crystal & space group & case & expt. & method & volume per atom [Å³/atom] \\
\hline
tetragonal FeMnNi & No. 107 & +0.75% (001) biaxial strain & - & PBEsol & 10.3 \\
rhombohedral CoO$_2$Pt & No. 166 & - & - & PET-MAD-S 1.6 (machine-learned potential) & 10.2 \\
Ag3Cu3Al2 & R-3m & - & - & PET-OMat-S (machine-learned potential) & 14.8 \\
rhombohedral SSe$_2$Te$_2$Zn$_5$ & No. 160 & - & - & PET-MAD-S 1.6 (machine-learned potential) & 24.3 \\
monoclinic Na$_2$P$_2$S$_3$Te$_3$ & No. 8 & - & - & PBE & 30.6 \\
tetragonal AuHf$_2$ & No. 139 & - & volume 20.19 Å³/atom (diffraction) & LDA & 19.3 \\
InGa2AlP4 & Cm & -2% biaxial strain in the (010) plane & - & GFN1-xTB (tight binding) & 22.3 \\
hexagonal MgNi$_4$PbSi$_2$ & No. 187 & - & - & PBEsol & 13.6 \\
monoclinic Pb$_3$S$_5$SeSn$_3$ & No. 8 & - & - & PBEsol & 25.2 \\
trigonal ordered MoS$_{1.5}$Te$_{0.5}$ & No. 156 & - & - & PBE+D3(BJ) & 18.8 \\
tetragonal GePb$_3$Te$_4$ & No. 123 & - & - & LDA & 30.6 \\
cubic IrSi$_2$ & No. 225 & under uniaxial strain of -2.4% in the [001] direction & - & r2SCAN & 15.2 \\
orthorhombic C$_4$HfY & No. 47 & - & - & PET-OMat-S (machine-learned potential) & 10.5 \\
Mo2RuCoSi2 & Pmmm & -1.2% biaxial strain in the (001) plane & - & PBE & 15.3 \\
Pb4HgSe5 & I4/mmm & - & - & PBEsol & 27.4 \\
Nb3CN2 & P-3m1 & - & - & MACE-MPA-0 (machine-learned potential) & 11.2 \\